| Crystal | Symmetry | Case | Functional | Remark | Result | expt. |
|---|---|---|---|---|---|---|
| NbW₆ | Fmmm, no. 69 | -1% uniaxial strain along [100] | DFT (PBEsol) | - | lattice parameter a 3.133 Å; cell parameter along the b axis 4.490 Å; lattice parameter c 31.54 Å; density 17.90 g cm⁻³; average nearest-neighbor distance 2.723 Å; min. W–1NN distance 2.717 Å | - |
| FeCoB2 | I-4m2 | +1% uniaxial strain along [100], other dimensions held | DFT (PBEsol) | - | average nearest-neighbor distance 1.946 Å; min. B–1NN distance 1.796 Å; d_max from B to its first coordination shell 1.804 Å | - |
| ordered W₀.₅Mo₀.₅SSe | Pm, no. 6 | -1.5% biaxial strain in the (001) plane | GFN1-xTB (tight binding) | doubtful: it relaxed to a cell whose proportions differ from the given one's by over 8% | softest optical mode frequency at q = 0 (negative if unstable) 107.0 cm⁻¹ | - |
| La₂LuO₆Y | Pm, no. 6 | +3% uniaxial strain along [100], other dimensions held | DFT (PBE) | - | E_strain 5.264 meV atom⁻¹; uniaxial stress (tension positive) 3.973 GPa | - |
| ordered In₀.₅Sc₀.₂₅Al₀.₂₅N | Cm, no. 8 | -2% uniaxial strain along [100] | r²SCAN+rVV10 | - | m_e* 0.21 mₑ | - |
| delafossite AgInO₂ | R3̄m, no. 166 | - | MACE-MPA-0 (machine-learned potential) | - | atomic volume 15.6 Å3/atom | volume = 14.63 Å³/atom (diffraction) |
| Sr2HfZrO6 | I4/m | - | DFT (PBEsol) | - | enthalpy of formation -3.44 eV per atom | - |
| Co₂NiSi₃V₃ | P3m1, no. 156 | - | r2SCAN meta-GGA | doubtful: the run may have ended in a false, metastable or unconverged electronic or spin state | total magnetic moment per atom 0.11 Bohr magnetons per atom | - |
| Al₂CaO₆Zr | P4/mmm, no. 123 | - | SevenNet-0 (machine-learned potential) | - | enthalpy of formation -2.93 eV per atom | - |
| Mg₂O₃Zn | Immm, no. 71 | - | DFT (PBEsol) | - | softest optical mode frequency at q = 0 (negative if unstable) 158.2 cm⁻¹; average electronic part of the relative permittivity 3.790; direction-averaged n(0) 1.947 | - |
| ordered Sn₁.₅Ge₀.₅SiN₄ | Pm, no. 6 | +3% biaxial strain in the (001) plane, other dimensions held | DFT (PBEsol) | - | half-trace of the in-plane stress tensor (compression negative) 8.393 GPa | - |
| CsHgVF6 | Imma | - | PBE+U | - | lattice parameter a 7.770 Å; cell parameter along the b axis 7.888 Å; lattice parameter c 10.70 Å | - |
| ordered Cd₀.₅Hg₀.₅Te | P3m1, no. 156 | +1% biaxial strain in the (0001) plane | DFT-LDA | - | atomic volume 34.2 Å3/atom | - |
| Sc2Ti2O7 | C2/m | - | DFT (PBEsol) | - | atomic volume 13.0 Å3/atom | - |
| ordered Ga₀.₇₅Al₀.₂₅N | P3m1, no. 156 | - | GFN1-xTB (tight binding) | - | C44 41.71 GPa; Poisson's ratio (Hill) 0.275; calculated Vickers hardness (empirical relation) 7.804 GPa; polycrystalline longitudinal elastic wave velocity v_l 5.937 km s⁻¹; polycrystalline transverse sound velocity 3.305 km s⁻¹; elastic-constant Debye temperature T_D 468.2 K | - |
| WS3 | Pm-3m | - | PET-OMat-S (machine-learned potential) | doubtful: it includes the strain energy of another functional's geometry | relative energy E_rel (reference: P4/nmm structure) 67.79 meV atom⁻¹ | - |
| MgCd2ZnO4 | Pm | - | RPBE | without LO-TO splitting | highest optical phonon frequency at Γ 503 cm⁻¹ | - |
| L12 MnPd₃ | - | - | DFT (PBEsol) | - | D(E) averaged from about 0.2 eV below to about 0.2 eV above E_F 0.999 states/eV per atom; ⟨v_F⟩ 3.152 10⁵ m/s; spin polarisation of the electronic states near the Fermi level -1.60 %; VRH shear modulus G 71.64 GPa; VRH-averaged elastic modulus E 189.8 GPa; C11 236.8 GPa | - |
| La₂O₆SnTi | R3̄, no. 148 | - | DFT (PBEsol) | - | enthalpy of formation -2.90 eV per atom | - |
| cobalt tantalate (CoTa₂O₆) | P4₂/mnm, no. 136 | spins ferromagnetic | DFT (PBEsol) | - | atomic volume 11.3 Å3/atom | CoTa2O6 (P42/mnm): volume = 11.43 Å³/atom (diffraction) |
| yttrium tantalate (YTaO₄) | Cmc2₁, no. 36 | at 10 GPa | SevenNet-0 (machine-learned potential) | - | atomic volume 12.4 Å3/atom | YTaO4 (P2/c) at ambient pressure: volume = 12.22 Å³/atom (diffraction) |
| InAlCdO4 | R3m | - | r²SCAN+D3(BJ)-ATM | - | enthalpy of formation -2.15 eV per atom | - |
| Cd₅MgS₃Se₃ | P3m1, no. 156 | - | PBE+rVV10L | - | m_e* 0.10 mₑ | - |
| Sc3AlN4 | Cmmm | -0.8% biaxial strain in the (001) plane | RPBE | - | E_strain 1.863 meV atom⁻¹; half-trace of the in-plane stress tensor (compression negative) -3.530 GPa | - |